Simulation summary

Compound	Symmetry	System	Functional	Calculated E_gap [eV]	experimental value
Y4N	C2/c	-	vdW-DF-cx	0.00	-
CsLuTe2	R-3m	-	r²SCAN+D3(BJ)	1.59	-
Nb1 Ti1	P6̄m2	1/1 superlattice	MS-B86bl	0.00	-
cubic SrF2	Fm-3m	-	rMGGAC	7.96	-
ordered Sn₀.₅Ge₀.₅Se₂	I4̄	3/3 superlattice	HSE06	2.40	-
Pb1 Sn1 Ti6	F4₁32	2/2 superlattice	HSE03	0.00	-
C1 N2 Ti3 Zr3	P31m	1/1 superlattice	PBEsol+DMFT	0.00	-
ordered Mg₀.₅Cd₀.₅At₂	I4̄	1/1 superlattice	r2SCAN	2.44	-
stannic selenide (SnSe₂)	I4̄2d	-	DD-RSH-CAM	2.65	SnSe2 (CdI2 type, P-3m1): band gap 0.97 eV (single crystal, 300 K, indirect, forbidden transitions, optical absorption edge)
In1 Pd1 V4	Cmmm	-	BEEF-vdW	0.00	-
Ag2 Au1 Ba1 Pt2	Cccm	-	SOGGA11	0.00	-
Zn2PN3	Cmc21	-	r²SCANh	3.96	band gap 4.2 eV (powder, N K-edge X-ray emission and absorption spectroscopy)